- monoclinic Cu4InGa3O8 (P2/m, no. 10), Al dopant on a Ga site (site 1 of 3), 1 in 6: r²SCAN substitution energy -2.83 eV
- trigonal Ga2AlP2Sb (P3m1, no. 156): GGA-PBEsol lattice constant a 4.011 Å, lattice constant c 9.841 Å, density 4.241 g/cm³, mean distance to the nearest neighbour 2.403 Å, shortest distance between two atoms 2.352 Å
- ilmenite LiNbO3, (0001) face, 18.9 Å film: r²SCAN ionization energy 7.01 eV
- rhombohedral In5P2AsSb2 (R3m, no. 160), (11-20) face, 4.4 Å film: r²SCAN electron affinity 3.56 eV
- tetragonal BeZn4Se5 (I-4m2, no. 119), (100) face, 7.9 Å film: GGA-PBE ionization energy 5.70 eV
- BaCaTa2O6 (Fm-3m): GGA-PBE density of states within about 0.4 eV of the Fermi level 0.231 states/eV per atom
- monoclinic In6Ga4P6SbAs3 (Pm, no. 6): PET-MAD-S 1.6 (machine-learned potential) volume 25.2 Å³/atom
- perovskite RbMnF3 (Pm-3m): GGA-PBEsol (remark: not the ground state) volume 15.2 Å³/atom
- monoclinic LiAgTaNbO6 (C2, no. 5): GGA-PBE volume 13.5 Å³/atom
- cubic SrCl2, (111) face, 4.0 Å film: PBE+D4 ionization energy 7.22 eV
- monoclinic InAl6P7 (Cm, no. 8): GGA-PBEsol calculated widest gap near the Fermi level 0.924 eV, calculated gap between filled and empty levels 0.924 eV
- WRe, (010) film, about 9 Å thick ({110} on the underlying cubic axes), with Mn for the outermost Re: GGA-PBE work function 4.66 eV
- triclinic TaNbTiVSe8 (P-1, no. 2): vdW-DF-C09 net magnetic moment 0.17 μB/atom
- rhombohedral Bi2Te2Se (R-3m, no. 166): PBE+D3(BJ) volume 31.5 Å³/atom
- L10 PtZn (P4/mmm), (110) surface, 10.2 Å film: LDA (remark: doubtful) density of states within about 0.2 eV of the Fermi level 0.325 states/eV per atom
- Al3BSb4 (P-43m): GGA-PBE volume 27.0 Å³/atom
- CdMg3SeTeS2 (Pmm2): GGA-PBE (remark: doubtful: it includes the strain energy of another functional's geometry) energy of mixing from CdMg3SeTe3 and CdMg3SeS3 in the Pmm2 structure 35.48 meV/atom
- rhombohedral MgZnSc3AlO8 (R3m, no. 160): GGA-PBE (remark: doubtful: it includes the strain energy of another functional's geometry) energy of mixing from MgZnAl4O8 and MgZnSc4O8 in the F-43m structure 35.54 meV/atom
- monoclinic MgZn2Cd3O6 (C2, no. 5): GGA-PBEsol (remark: doubtful: the gap is so narrow that the bands may be inverted) mean electron effective mass 0.08 m_e
- rocksalt PbTe, (001) face, 9.8 Å film: HSE calculated smallest direct gap 1.318 eV; vs experiment: bulk PbTe (rocksalt, Fm-3m): smallest direct gap = 0.32 eV (300 K)
- orthorhombic Mo2Se3Te (Pmc2_1, no. 26), 2D form, 2 layers: PBE+D3(BJ) cleavage energy 0.59 J/m2
- rhombohedral Al2O3 (R-3, no. 148), P dopant on an O site, 1 in 24: PBE+D4 net spin moment of the cell 1 μB, largest spin moment on one atom 0.750 μB
- orthorhombic NaCdSb (Pnma, no. 62), (010) face, 7.1 Å film: r²SCAN calculated band gap 0.74 eV
- rhombohedral CuCrS2 (R3m, no. 160), neutral interstitial S, 28-atom cell: HSE03 calculated widest gap near the Fermi level 1.012 eV, calculated gap between filled and empty levels 1.012 eV, net spin moment of the cell 21 μB, largest spin moment on one atom 3.117 μB; vs experiment: CuCrS2 (R3m): band gap = 0.83 eV (nanostructure, UV-vis-NIR absorption)